First-principles data

## BiSb (R3m), (11$\bar{2}$0) biaxial strain, ε = +1.5%
DFT (PBEsol) results
lowest optical phonon at the zone centre (negative if imaginary): 85.04 cm⁻¹

## VBiO$_{4}$ (Cmmm)
PET-OMat-S (machine-learned potential) results
remark: without LO-TO splitting
highest zone-center phonon frequency: 648 cm-1
measured: VBiO4 (monoclinic scheelite (clinobisvanite), C2/c): highest zone-centre phonon = 826 cm⁻¹ (powder, Raman spectroscopy)

## ordered Ba$_{0.5}$Ca$_{0.5}$Cr$_{2}$O$_{4}$ (Cmc2$_{1}$)
PBE+U results
net magnetic moment: 0.00 μB/atom

## SnCd$_{5}$S$_{5}$Se (P3m1), under an applied pressure of 0.5 GPa
MACE-MPA-0 (machine-learned potential) results
volume: 27.8 Å³/atom

## Co$_{6}$WTa (P$\bar{6}$m2), (0001) biaxial strain, ε = -0.75%
rSCAN results
density of states within about 0.2 eV of the Fermi level: 0.867 states/eV per atom

## NbRuN2 (P-6), at 6 GPa
DFT (PBEsol) results
density of states within about 0.4 eV of the Fermi level: 0.612 states/eV per atom

## cubic AgK$_{2}$SbCl$_{6}$, under an applied pressure of 2 GPa
HSE03 results
computed band gap: 1.70 eV

## ordered Ge$_{0.125}$Si$_{0.875}$ (R3m), (0001) biaxial strain, ε = +1.6%
GFN1-xTB (tight binding) results
remark: doubtful: the gap is so narrow that the bands may be inverted
mean electron effective mass: 0.32 m_e

## FeMnLa$_{2}$O$_{6}$ (P4/mmm)
DFT (PBE) results
density: 6.882 g/cm³
mean distance to the nearest neighbour: 2.091 Å
lattice constant a: 3.871 Å
lattice constant c: 7.803 Å
mean distance from the Mn site to its 6 nearest neighbours: 1.932 Å

## ReLa$_{3}$O$_{8}$ (Cmcm), [100] axis strained uniaxially by +0.5%
DFT (PBEsol) results
lattice constant a: 8.670 Å
lattice constant b: 12.29 Å
lattice constant c: 6.204 Å
density: 7.345 g/cm³
mean distance to the nearest neighbour: 2.076 Å
shortest distance from Re to its first shell of neighbours: 1.842 Å

## PdPtTe$_{2}$S$_{2}$ (Pm), (001) biaxial strain, ε = -1.6%
optB88-vdW results
density of states within about 0.2 eV of the Fermi level: 0.203 states/eV per atom
energy relative to the unstrained cell: 0.415 meV/atom
mean in-plane stress, positive in tension: -0.549 GPa

## ordered ScIn$_{0.5}$Ga$_{0.5}$Se$_{3}$ (R3)
vdW-DF-cx results
volume: 24.1 Å³/atom

## Cd5ZnS6 (C2/m)
DFT (PBE) results
remark: doubtful
hole mass (harmonic mean over directions): 0.673 m_e

## RhTi (Pm$\bar{3}$m), cell parameters taken from FeRh
DFT (PBEsol) results
mean distance to the nearest neighbour: 2.576 Å
mean distance from the Ti site to its 8 nearest neighbours: 2.576 Å

## NiSi$_{2}$ (Fm$\bar{3}$m), [001] axis strained uniaxially by -1%
DFT (PBEsol) results
remark: without LO-TO splitting
highest zone-center phonon frequency: 342 cm-1

## Ti$_{3}$Ca$_{2}$BaO$_{9}$ (Cmmm), under an applied pressure of 3 GPa
DFT (PBE) results
computed smallest direct gap: 2.089 eV